Computed values

1. Pt3PdSi4 [Pm], -2% uniaxial strain along [100]: GGA-PBE longest Si–X distance (X = first-shell neighbor) 2.863 angstrom, average lateral strain 0.633 %
2. Hf1 S2 Se1 Sn2 Te3, atomically thin sheet, +1% biaxial strain in its plane: PET-MAD-S 1.6 (machine-learned potential) E(ε) − E(0) 1.821 meV/atom, mean in-plane 2D stress (positive = tensile) 0.650 N/m
3. double perovskite Ba2NiMoO6: AM05 maximum atom-resolved spin moment 1.539 μB; vs experimental value: ordered moment 2.04 μB (for Ni, neutron powder diffraction)
4. Ga9 Pb1 [C2, #5]: r²SCAN (remark: doubtful: it includes the strain energy of another functional's geometry) formation energy 0.11 eV atom⁻¹
5. Cd3 S4 Zn1 [P3m1, #156]: PET-OMAD-S (machine-learned potential) formation energy -0.66 eV atom⁻¹
6. Mg4TiSiO8 [F-43m]: SCAN (remark: doubtful) CBM effective mass 3.88 m_0
7. N2 O1 Sb1 Ta1 [Fmmm, #69]: SCAN (remark: doubtful: it includes the strain energy of another functional's geometry) formation energy -0.87 eV atom⁻¹
8. N1 Ti1, on the lattice of ZrN: r²SCAN elastic stiffness constant C44 134.6 GPa
9. Be1 S1 Te1 Zn1 [Cm, #8], -1.6% biaxial strain in the (001) plane: GGA-PBEsol cell volume per atom 19.9 Å3/atom
10. Co1 Ni1 Pt1 Ru1 [Pmmm, #47]: GGA-PBEsol (remark: not the ground state) DOS near EF (about ±0.2 eV) 1.629 states/eV per atom, spin polarization around the Fermi energy -11.01 %, maximum atom-resolved spin moment 1.315 μB
11. Mo1 S4 Ti1 [P-3m1, #164]: optB88-vdW DOS near EF (about ±0.4 eV) 0.197 states/eV per atom
12. Ba1 Bi1 Na1 O6 Zr1 [F-43m, #216]: MACE-MPA-0 (machine-learned potential) formation energy -2.30 eV atom⁻¹
13. HfFe2 [Fd-3m]: GGA-PBE magnetic moment 1.00 Bohr magnetons per atom; vs experimental value: saturation moment per atom 0.973 μB (MgCu2 type)
14. Hg1 O6 Te1 W1 [P-42_1m, #113]: LDA calculated band gap 2.36 eV
15. Mn [Im-3m, #229]: GGA-PBE (remark: not the ground state) DOS near EF (about ±0.2 eV) 2.057 states/eV per atom, Fermi velocity averaged over the Fermi surface 2.616 10⁵ m/s, spin polarization around the Fermi energy 52.02 %, arithmetic mean of the Voigt and Reuss shear moduli 57.60 GPa, Hill-averaged Young's modulus 160.5 GPa, elastic stiffness constant C11 265.6 GPa; vs experimental value: Mn (I-43m): shear modulus 79.43 GPa; Mn (cubic): Young's modulus 198 GPa
16. 4H-GeC [P63mc], +1% biaxial strain in the (0001) plane: GFN1-xTB (tight binding) harmonic mean of the directional hole effective masses 0.496 m_0, E(ε) − E(0) 2.919 meV/atom, mean in-plane normal stress in the tension-positive convention 3.696 GPa
17. B1 In1 N1 Sb1 [Pmm2, #25]: GGA-PBEsol calculated band gap 0.00 eV
18. Ge1 O4 Si1 [P-42_1m, #113]: GGA-PBE low-frequency dielectric constant 13.8
19. Cd1 Cr4 Mg1 Se8 [F-43m, #216], spins ferromagnetic: HSE maximum atom-resolved spin moment 3.203 μB
20. O3 Sn1 Zn1 [R32, #155]: GW (G0W0@PBE) calculated band gap 2.38 eV; vs experimental value: O3 Sn1 Zn1 (phase not stated): band gap 3.5 eV (1e+20 carriers per cm³)
21. As1 Li2 O6 Ta1 [R-3, #148]: MACE-MPA-0 (machine-learned potential) bulk modulus B0 158 GPa
22. zincblende SnC: HSE06@PBE calculated band gap 1.46 eV
23. Al1 In1 N4 Y2 [P-4m2, #115], -1% uniaxial strain along [100]: SevenNet-l3i5+D3(BJ) (machine-learned potential) E(ε) − E(0) 0.338 meV/atom, uniaxial stress (tension positive) -0.724 GPa
24. C1 Ge1 Sn2 [Pmn2_1, #31]: TPSS (remark: doubtful: it includes the strain energy of another functional's geometry) formation energy 0.50 eV atom⁻¹